First-principles data

Formula  Symmetry  Case  Functional  Remark  Top optical phonon [cm⁻¹]  expt.
LaYAl2O6  R32  -  DFT-PBE  without LO-TO splitting  727  -
hexagonal close-packed lithium  -  ε_biax = +2.4% in the (11-20) plane  DFT-PBEsol  without LO-TO splitting  299  -
tetragonal HfZrN2  No. 123  lattice fixed to that of HfTiN2  DFT-PBEsol  without LO-TO splitting  634  -
hexagonal SnGe3  No. 186  ε_biax = +0.5% in the (0001) plane  DFT-r2SCAN  without LO-TO splitting  261  -
monoclinic HfTaC2  No. 8  -  PET-OMAD-S (machine-learned potential)  without LO-TO splitting  662  -
cubic MoOS  No. 216  -  DFT-PBE  without LO-TO splitting  385  -
trigonal GeSSe  No. 156  [1-100] axis strained uniaxially by +1%  PBE+D3(BJ)  without LO-TO splitting  347  -
AgBP2S6  -  sheet, both in-plane lattice constants changed by -1.5%  DFT-PBE  without LO-TO splitting  678  -
trigonal GaB2AsSb2  No. 156  -  PET-OMat-S (machine-learned potential)  without LO-TO splitting  608  -
HfS2  -  sheet, +0.75% uniaxial strain in its plane, at right angles to a shortest lattice vector  DFT-PBEsol  without LO-TO splitting  323  -
tetragonal Ba2TaSnO6  No. 123  -  MACE-MPA-0 (machine-learned potential)  without LO-TO splitting  554  -
rhombohedral V2Mo2O11  No. 166  -  MACE-MPA-0+D3(BJ) (machine-learned potential)  without LO-TO splitting  941  -
AgZn2InSe4  Pm  -  PET-MAD-S 1.6 (machine-learned potential)  without LO-TO splitting  237  -
chalcopyrite silver gallium selenide  No. 122  ε_biax = -1.2% in the (001) plane  CHGNet 0.3.0 (machine-learned potential)  without LO-TO splitting  175  unstrained AgGaSe2 (I-42d): highest zone-centre phonon = 254.8 cm⁻¹ (Raman scattering)
orthorhombic VNF  No. 65  -  MACE-MPA-0 (machine-learned potential)  not the ground state; without LO-TO splitting  737  -
trigonal Zn2AsBr  No. 156  -  PET-OMat-S (machine-learned potential)  without LO-TO splitting  255  -